Computed values

Q: What does DFT-r2SCAN give for MnGaSn in I4/mmm (spins alternating (110) planes)?
A: The atomic volume is 19 Å^3/atom.

Task: estimate the MS1 result for SiH8 in I-4m2 (at 2 GPa) (remark: doubtful).
Answer: CBM effective mass 0.72 mₑ

Task: estimate the DFT-PBEsol result for the V-Mn-Co compound V<sub>6</sub>MnCo in No. 65 (ordered, space group Cmmm).
Answer: atomic volume 12 Å^3/atom

Task: estimate the PBEsol+SOC result for TaAu3 in Fm-3m.
Answer: formation energy from the elements 0.0 eV per atom

Q: What does HSE06+D3 give for ordered Ga<sub>0.5</sub>Al<sub>0.5</sub>Te in No. 187?
A: The c<sub>33</sub> is 18.10 GPa, the c<sub>44</sub> is 5.63 GPa and the ν<sub>H</sub> is 0.226.

Task: estimate the optB88-vdW result for WC-type RuB (uniaxial ε_[11-20] = +1.6%, ε<sub>⊥</sub> = 0).
Answer: electronic DOS in a window of about ±0.2 eV centered on the Fermi energy 0.309 states/eV per atom, mean carrier speed at the Fermi energy 6.144 10⁵ m/s, E<sub>strain</sub> 4.021 meV per atom and uniaxial stress σ (positive in tension) 7.604 GPa

Task: estimate the BEEF-vdW result for scandium cobalt gallium germanide (Sc<sub>2</sub>CoGaGe) in No. 12 (uniaxial strain ∥ [100]: -4.5%).
Answer: electronic DOS in a window of about ±0.2 eV centered on the Fermi energy 0.669 states/eV per atom

Task: estimate the DFT-r2SCAN result for TaRh2 in Cmmm (+1.5% biaxial strain in the (100) plane).
Answer: longest Rh–neighbour distance in the first coordination sphere 2.925 angstrom and ε<sub>zz</sub> (z normal to the (100) plane) -1.633 %

Q: What does optB88-vdW give for the Ta-Ru compound TaRu<sub>3</sub> in No. 221?
A: The formation energy from the elements is -0.2 eV per atom.

Task: estimate the DFT-r2SCAN result for sodium copper lanthanum antimonide (NaCu<sub>2</sub>LaSb<sub>2</sub>) in No. 164.
Answer: mass density 6.125 g/cm3, mean nearest-neighbor separation 2.823 angstrom, lattice constant a 4.467 angstrom, c-axis lattice parameter 8.355 angstrom and ⟨d<sub>NN</sub>⟩ (Sb site, 3-fold coordination) 2.579 angstrom

Task: estimate the DFT-r2SCAN result for strontium lanthanum gallium oxide (SrLaGaO<sub>4</sub>) in No. 107 (remark: without LO-TO splitting).
Answer: maximum zone-center phonon frequency (no LO-TO splitting) 653 1/cm
When SrLaGaO4 (alloy, I4/mmm) is measured, the highest zone-centre phonon is 663.2 cm⁻¹ (300 K, infrared reflectance fit).

Q: What does DFT-HSE06 give for ordered Ba<sub>2.5</sub>Sr<sub>1.5</sub>CaZn in No. 107 (I4mm atomic arrangement with 47% mixed pairs)?
A: The computed energy gap is 0.0 eV.

Q: What does GLLB-SC give for C<sub>24</sub>H<sub>22</sub>N<sub>2</sub>O<sub>4</sub> in No. 2 (under 1.5 GPa)?
A: The CBM effective mass is 1.49 mₑ.

Q: What does DFT-PBEsol give for the Ba-Ir-Al compound Ba<sub>2</sub>IrAl in No. 160?
A: The K<sub>0</sub> is 20 GPa.

Task: estimate the r2SCAN+D3(BJ) result for ordered Mo<sub>0.25</sub>W<sub>0.75</sub>S<sub>1.75</sub>Te<sub>0.25</sub> in No. 156.
Answer: computed smallest valence-to-conduction band gap at the same k-point 0.934 eV

Task: estimate the DFT-PBEsol result for potassium tantalum oxide (KTaO<sub>3</sub>) in No. 65.
Answer: polycrystalline shear wave velocity 3.067 km s⁻¹ and Θ<sub>D</sub> (elastic) 430.8 K
As measured, KTaO3 (cubic perovskite, Pm-3m) has a Debye temperature of 594 K (from elastic constants, low-temperature limit).

Q: What does N12 give for Hg<sub>4</sub>Cd<sub>2</sub>S<sub>3</sub>Se<sub>3</sub> in No. 8 (under biaxial strain of -1.6% in the (100) plane)?
A: The atomic volume is 27 Å^3/atom.

Q: What does MACE-MPA-0 (machine-learned potential) give for BaCaPd2Si2 in P4mm?
A: The atomic volume is 24 Å^3/atom.

Q: What does DFT-r2SCAN give for orthorhombic perovskite TiBaO<sub>3</sub>?
A: The atomic volume is 13 Å^3/atom.
In experiments on TiBaO3 (Amm2), the volume is 12.85 Å³/atom (diffraction).

Task: estimate the SevenNet-0 (machine-learned potential) result for Sn<sub>2</sub>GePb in No. 187 (under biaxial strain of +1.6% in the (10-10) plane).
Answer: E<sub>strain</sub> 1.591 meV per atom and mean in-plane stress (negative in compression) 0.445 GPa

Q: What does evGW0@PBEsol give for SnBrI in No. 62 (under biaxial strain of +1.5% in the (001) plane)?
A: The computed energy gap is 3.4 eV.

Task: estimate the optPBE-vdW result for CrBrI<sub>2</sub> in No. 38 (remark: not the ground state).
Answer: total magnetic moment per atom 0.8 μB/atom

Q: What does DFT-r2SCAN give for cesium gold chloride (Cs<sub>5</sub>AuCl<sub>4</sub>) in No. 12?
A: The atomic volume is 44 Å^3/atom.

Task: estimate the DFT-PBEsol result for MgAl10O16 in R3m (+0.8% uniaxial strain along [1-100]).
Answer: atomic volume 9 Å^3/atom